Ba4Ge3O10 (space group C2/c)
functional: r²SCAN
bulk elastic modulus: 57 GPa

BaMg2Pt (space group Cmcm)
functional: r2SCAN+rVV10
bulk elastic modulus: 39 GPa

Sr2TmSbO6 (space group P21/c)
functional: r²SCAN
bulk elastic modulus: 152 GPa

Ca4HfS12Zr3 (space group R3)
functional: r²SCAN
bulk elastic modulus: 67 GPa

Sr9Sn3O2 (space group P-3m1)
functional: r²SCAN
bulk elastic modulus: 38 GPa

rhombohedral Sb2Se3
functional: r2SCAN+rVV10
bulk elastic modulus: 36 GPa
measured: Sb2Se3 (Pnma): bulk modulus 32.7 GPa (powder, pressure-volume equation of state)

Li4CaW3O12 (space group P2/c)
functional: r²SCAN
bulk elastic modulus: 73 GPa

pyrite-type O2Os
functional: r²SCAN
bulk elastic modulus: 341 GPa